1. Gd$_{2}$LaRu$_{8}$C$_{6}$ [Fmmm]: PBE+U volume 13 Å³ per atom
2. ordered Sn$_{1.5}$Ge$_{0.5}$C [Cmc2$_{1}$]: DFT-PBEsol volume 19 Å³ per atom
3. Hg$_{4}$Sb [R$\bar{3}$m], at p = 4.5 GPa: DFT-PBEsol volume 22 Å³ per atom
4. Sc3Al2N5 [R-3m], -0.75% uniaxial strain along [11-20]: PET-OMat-S (machine-learned potential) volume 10 Å³ per atom
5. β-quartz SiO$_{2}$, +1% isotropic strain within the (10$\bar{1}$0) plane: MACE-MPA-0 (machine-learned potential) volume 14 Å³ per atom; vs observed: unstrained SiO2 (P6222): volume 13.23 Å³/atom (diffraction)
6. cubic LuYAl2O6 [Fm-3m]: PET-OMat-S+D3(BJ) (machine-learned potential) volume 10 Å³ per atom
7. HfTa$_{3}$C$_{4}$ [Pmmm]: optB88-vdW volume 11 Å³ per atom
8. CsCl-type LiHg, uniaxial strain ε = -0.75% along [110]: DFT-PBEsol volume 18 Å³ per atom; vs observed: unstrained LiHg (Pm-3m): volume 17.76 Å³/atom (diffraction)